DFT results

According to PET-MAD-S 1.6 (machine-learned potential), Au2 Cu1 Ge1 Sr1 (Imm2, #44) has a volume of 20.9 Å³/atom.

At the MACE-MPA-0+D3(BJ) (machine-learned potential) level, HfZrNiS4 (Cm) shows a shear modulus (Hill average) of 44.46 GPa, a Young's modulus (Hill average) of 114.8 GPa, a highest zone-centre vibration of the computed cell of 385.9 cm⁻¹, an energy of mixing from Zr2NiS4 and Hf2NiS4 in the Cm structure of -0.160 meV/atom, a Poisson's ratio (Hill average) of 0.291 and a longitudinal speed of sound in a polycrystal of 5.074 km/s.

At the r²SCAN level, Ru3 Ti1 (P63/mmc, #194) shows a volume of 14.0 Å³/atom.

According to r²SCAN, CsGaSe2 (C2) has a volume of 39.2 Å³/atom.

At the r2SCAN+D3(BJ)-ATM level, O1 Pd1 Rb2 Se1 (Imm2, #44) shows a mean electron mass of 0.99 m_e.

At the r2SCAN+D3(BJ) level, Cl3 Te1 (Cm, #8) (at a pressure of 6 GPa) shows a lowest optical phonon at the zone centre (negative if imaginary) of 65.13 cm⁻¹.

At the r²SCAN level, Sr2N2Cl (C2/c) shows a volume of 19.9 Å³/atom.

According to HSE, MnHfN2 (P3m1) (on the lattice of ZnHfN2) has a lowest optical phonon at the zone centre (negative if imaginary) of 111.0 cm⁻¹.

According to HSE, YRh2PtB (P4/mmm) has an energy of formation of -1.06 eV/atom.

According to RPA@r2SCAN, Al1 C1 N1 W1 (P3m1, #156) has an energy of formation of -0.24 eV/atom.

According to AM05, TaPd (P4/nmm) has a density of states within about 0.2 eV of the Fermi level of 0.543 states/eV per atom and a mean Fermi velocity of 4.497 10⁵ m/s.

At the r²SCAN level, hafnium germanate (I41/a, #88) (ε_biax = +2.4% in the (001) plane, all other strains zero) shows a static permittivity of 17.5.

According to r²SCAN, O3 S1 Si2 (C2, #5) has a volume of 16.6 Å³/atom.

At the GGA-PBEsol level, Al1 N5 Sc2 Y2 (R3m, #160) ([1-100] axis strained uniaxially by -1%) (remark: without LO-TO splitting) shows a top optical phonon of 643 cm-1.

At the N12 level, Hg1 Pb1 S2 (P-4m2, #115) (remark: doubtful) shows a static permittivity of 17.5.

At the GGA-PBEsol level, C2 La5 Si1 Sn1 Y1 (Immm, #71) shows an energy of formation of -0.40 eV/atom.

At the LAK level, As1 O3 Y1 (R3m, #160) shows a volume of 17.7 Å³/atom.

At the GGA-PBEsol level, Au1 Si1 Ta2 (P4/mmm, #123) shows a volume of 15.9 Å³/atom.

According to rev-vdW-DF2, Al1 Cu2 Ru1 (Pmmm, #47) (remark: doubtful: it includes the strain energy of another functional's geometry) has an energy of formation of -0.19 eV/atom.

According to optB88-vdW, Ni1 Te1 W1 (P3m1, #156) has an elastic constant C44 of -8.96 GPa.

According to PET-OMAD-S (machine-learned potential), chalcopyrite NaPN2 (I-42d, #122) has a bulk modulus of 136 GPa.

According to PET-OMat-S+D3(BJ) (machine-learned potential), Al2 Ga2 In3 P7 (R3m, #160) (remark: without LO-TO splitting) has a top optical phonon of 454 cm-1.

According to r²SCAN, In1 Ti2 (P63/mmc, #194) has a resistivity times mean free path, ρλ (along c) of 6.894 10⁻¹⁶ Ω m².

At the MN12-SX level, TaCr2 (Fd-3m) (+1% uniaxial strain along [111]) shows a calculated band gap of 0.00 eV.

According to GGA-PBEsol, Co4 Ti3 Zn1 (R-3m, #166) (remark: without LO-TO splitting) has a top optical phonon of 300 cm-1.

At the r2SCAN+rVV10 level, Li2RhIn (F-43m) shows a volume of 15.2 Å³/atom.

At the LDA level, Al1 Rh7 (Fm-3m, #225) (remark: doubtful: it includes the strain energy of another functional's geometry) shows an energy of formation of -0.26 eV/atom.

At the SevenNet-0 (machine-learned potential) level, As1 Ir1 Te1 (Pmn21, #31) shows a bulk modulus of 115 GPa.

At the SCAN+rVV10 level, In2 O5 Sr2 (P4/mmm, #123) shows a volume of 15.1 Å³/atom. As measured, In2 O5 Sr2 (Ima2) has a volume of 15.46 Å³/atom (diffraction).

At the HSE level, ditungsten boride (I4/mcm, #140) ([100] axis strained uniaxially by +3%) shows a calculated band gap of 0.00 eV. As measured, unstrained W2B (I4/mcm) has a band gap of 0 eV (a metal, no gap).

According to LAK, Mo3 Nb1 Ta2 (R-3m, #166) has a calculated band gap of 0.00 eV.

According to HSE, Cd1 Pb3 S1 Se3 (Imm2, #44) (ε_biax = +1% in the (001) plane, all other strains zero) has a calculated band gap of 1.42 eV.